formula & space group & system & method & remark & result \\
\hline
YScMg$_{14}$ & No. 216 & H interstitial defect & r²SCAN & - & E$_{bind}$ (single H interstitial) 1.13 eV; relaxation volume of one H interstitial 0.8 Å³; Δμ$_{tot}$ of the cell upon incorporation of a single H atom -0.09 μ_B \\
MgCdHfS$_{4}$ & No. 74 & - & r2SCAN+rVV10 & - & density ρ 4.81 g/cm^3; decomposition energy (negative if stable) 16 meV/atom; cohesive energy 4.63 eV atom⁻¹ \\
orthorhombic CrCoMgO4 & Imma & - & r²SCAN & - & mean atomic volume 10 Å³ per atom \\
o-phosphorus pentoxide & - & (110) surface plane & r²SCAN & - & specific surface energy 0.9 J/m^2 \\
Cs$_{3}$YI$_{6}$ & No. 14 & - & an estimate of Ce³⁺'s light (PBEsol ΔSCF and a learned potential's force constants, scaled to measurement) & - & estimated E$_{em}$ (Ce³⁺, 5d→4f) 3.31 eV \\
NiZnAs & No. 216 & (210) surface plane & r²SCAN & on (210), next to Ni and Zn & r2SCAN final-state (FS) energy of H$_{2}$ split into neighbouring adsorbates -0.23 eV \\
AgMg$_{26}$Se$_{26}$At & No. 8 & (010) surface plane & r²SCAN & - & specific surface energy 0.5 J/m^2 \\
RbSc$_{4}$B$_{6}$O$_{2}$ & No. 166 & - & r2SCAN+rVV10 & - & density ρ 4.08 g/cm^3; decomposition energy (negative if stable) 65 meV/atom; cohesive energy 6.22 eV atom⁻¹; N(E$_{F}$) 0.19 per eV per atom \\
LiCa$_{2}$Rh$_{2}$ & No. 71 & - & r²SCAN & - & mean atomic volume 21 Å³ per atom \\
Li$_{3}$PtCu$_{5}$Sn$_{3}$ & No. 36 & - & r²SCAN & - & net magnetic moment μ 0.0 μ_B/atom \\
CsCdAl$_{3}$Sn$_{2}$Ge$_{6}$Te$_{4}$ & No. 166 & - & r2SCAN+rVV10 & - & formation energy -0.3 eV atom⁻¹ \\
Ni$_{2}$Cu$_{10}$AgAu$_{11}$ & No. 123 & - & r²SCAN & - & calculated band gap 0.0 eV \\
KSc$_{2}$V$_{4}$Si$_{8}$O$_{24}$ & No. 12 & - & r²SCAN & - & calculated band gap 0.0 eV \\
maleevite (BaSi$_{2}$B$_{2}$O$_{8}$) & - & - & r²SCAN & - & modulus of rigidity 60 GPa; modulus of elasticity in tension 142 GPa \\
Pd$_{3}$Ag$_{2}$Au$_{4}$ & No. 157 & (11-22) surface plane & r²SCAN & - & specific surface energy 1.2 J/m^2 \\
La$_{2}$AlRhO$_{6}$ & No. 14 & - & r²SCAN & - & formation energy -3.0 eV atom⁻¹ \\
Mg$_{7}$Zn$_{10}$As$_{2}$Te$_{14}$ & No. 42 & - & DD-r2SCANH with spin-orbit coupling & - & calculated band gap 2.2 eV \\
AlTe & P63/mmc & interstitial H & the study of a defect in HSE06 (in r2SCAN+rVV10's lattice) & - & donor level below the CBM (HSE06) 0.80 eV; defect acceptor charge transition level (CTL) relative to E$_{V}$ from the HSE06 hybrid functional 0.64 eV; HSE06 depth of the defect's deepest level from the nearer band edge 0.64 eV; HSE06 formation energy of H_i⁺ at the VBM (H$_{2}$ gas reference) 0.81 eV \\
Rb$_{3}$Zn$_{4}$InF$_{12}$ & No. 229 & - & HSE06 & - & calculated band gap 4.8 eV \\
Ba2BiAlO6 & P63mc & - & r²SCAN & - & density ρ 7.30 g/cm^3; decomposition energy (negative if stable) 33 meV/atom; cohesive energy 5.14 eV atom⁻¹ \\
BeAl$_{2}$SiN$_{4}$ & No. 82 & Cl interstitial defect & r2SCAN, against HSE06's band edges & - & donor level below the CBM 0.69 eV; deepest defect level measured from the nearest band edge 1.18 eV \\
Tb$_{8}$CrTe$_{13}$Cl & No. 36 & (001) surface plane & r²SCAN & on the Te side of (001), N next to Tb, H to Tb and Te & r2SCAN E$_{act}$ for NH$_{3}$_ads dissociation 1.58 eV; r²SCAN barrier height E$_{b}$ for dissociative chemisorption of gaseous NH$_{3}$ 0.48 eV; r2SCAN final-state (FS) energy of NH$_{3}$ split into neighbouring adsorbates 0.00 eV; energy of the NH$_{3}$ dissociation transition state with the r2SCAN functional 0.48 eV \\
Ba4Nb3O12 & P63mc & - & r²SCAN & - & formation energy -3.0 eV atom⁻¹ \\
Mg$_{2}$ThO$_{4}$ & No. 129 & - & r2SCAN+U & - & density ρ 6.71 g/cm^3; decomposition energy (negative if stable) 144 meV/atom \\
K$_{2}$Os$_{2}$O$_{9}$ & No. 15 & - & r²SCAN & - & net magnetic moment μ 0.0 μ_B/atom \\
LiCuSnS$_{3}$ & No. 9 & (001) surface plane & r²SCAN & may be polar & specific surface energy 0.5 J/m^2 \\
Cs$_{2}$Pb$_{2}$O$_{3}$ & No. 88 & - & DD-RSH-CAM & - & bandgap calculated with the DD-RSH-CAM functional 4.83 eV \\
Nb$_{4}$Pd$_{7}$Mo$_{8}$Se$_{8}$S$_{16}$ & No. 160 & - & r²SCAN & - & density ρ 6.29 g/cm^3; decomposition energy (negative if stable) 99 meV/atom; cohesive energy 4.64 eV atom⁻¹; N(E$_{F}$) 0.25 per eV per atom \\
ScGaTe$_{3}$ & No. 36 & - & G0W0 with spin-orbit coupling & - & calculated band gap 1.1 eV \\
Cu2NiGe & Pmmn & (001) surface, no spin & r²SCAN & - & E$_{vac}$ − E$_{F}$ 4.6 eV \\
La$_{4}$Si$_{4}$O$_{13}$ & No. 7 & (100) surface plane & r²SCAN & may be polar & specific surface energy 1.7 J/m^2 \\
LaRh$_{2}$As & No. 62 & - & r2SCAN+rVV10 & - & net magnetic moment μ 0.0 μ_B/atom \\